DFT results

When Pd₅Sn (C2/m, No. 12) (-1.5% equibiaxial strain in (010)) is calculated with r2SCAN (remark: without LO-TO splitting), the maximum zone-center phonon frequency (no LO-TO splitting) is 213 cm^-1.

We ran N12 on copper indium diselenide (P3m1, No. 156) (remark: without LO-TO splitting) and found that its maximum zone-center phonon frequency (no LO-TO splitting) is 227 cm^-1. As measured, CuInSe2 (I-42d) has a highest zone-centre phonon of 212 cm⁻¹ (unpolarised far-infrared reflectivity).

When strontium zinc oxide (Pnma, No. 62) is calculated with HSE06 (remark: without LO-TO splitting), the maximum zone-center phonon frequency (no LO-TO splitting) is 652 cm^-1.

When lanthanum diselenide (P2₁/c, No. 14) is calculated with PBEsol (remark: without LO-TO splitting), the maximum zone-center phonon frequency (no LO-TO splitting) is 197 cm^-1.

When Pt2NiGa (P4/mmm) is calculated with PBEsol (remark: without LO-TO splitting), the maximum zone-center phonon frequency (no LO-TO splitting) is 234 cm^-1.

We ran MACE-MPA-0 (machine-learned potential) on Ag₂AsS₃ (Imm2, No. 44) (remark: without LO-TO splitting) and found that its maximum zone-center phonon frequency (no LO-TO splitting) is 334 cm^-1.

When InGa₂Sb₂As (Imm2, No. 44) is calculated with PET-OMAD-S (machine-learned potential) (remark: without LO-TO splitting), the maximum zone-center phonon frequency (no LO-TO splitting) is 243 cm^-1.

We ran r2SCAN on RbLiCl₂ (P4/nmm, No. 129) (remark: without LO-TO splitting) and found that its maximum zone-center phonon frequency (no LO-TO splitting) is 398 cm^-1.

We ran r2SCAN on In₄NAs₂P (R3m, No. 160) (remark: without LO-TO splitting) and found that its maximum zone-center phonon frequency (no LO-TO splitting) is 496 cm^-1.

When GaAl₅PAs₅ (P3m1, No. 156) is calculated with PBEsol (remark: without LO-TO splitting), the maximum zone-center phonon frequency (no LO-TO splitting) is 433 cm^-1.

We ran rigid-ion Morse (force field) on nickel metasilicate (R3̄, No. 148) (-2.25% [0001] uniaxial strain) (remark: without LO-TO splitting) and found that its maximum zone-center phonon frequency (no LO-TO splitting) is 946 cm^-1.

We ran r2SCAN on GaPS₂Se₂ (C2, No. 5) (remark: without LO-TO splitting) and found that its maximum zone-center phonon frequency (no LO-TO splitting) is 531 cm^-1.

When RbSnP (P3m1, No. 156) is calculated with PBEsol (remark: without LO-TO splitting), the maximum zone-center phonon frequency (no LO-TO splitting) is 296 cm^-1.

When RaSrSTe (R3m, No. 160) (+2% [0001] uniaxial strain) is calculated with PBEsol (remark: without LO-TO splitting), the maximum zone-center phonon frequency (no LO-TO splitting) is 176 cm^-1.

We ran GFN1-xTB (tight binding) on Pb₆SSe₅ (C2/m, No. 12) (-1% equibiaxial strain in (100)) (remark: without LO-TO splitting) and found that its maximum zone-center phonon frequency (no LO-TO splitting) is 236 cm^-1.

When InAl₄Sb₅ (I4̄, No. 82) is calculated with MACE-MPA-0 (machine-learned potential) (remark: without LO-TO splitting), the maximum zone-center phonon frequency (no LO-TO splitting) is 281 cm^-1.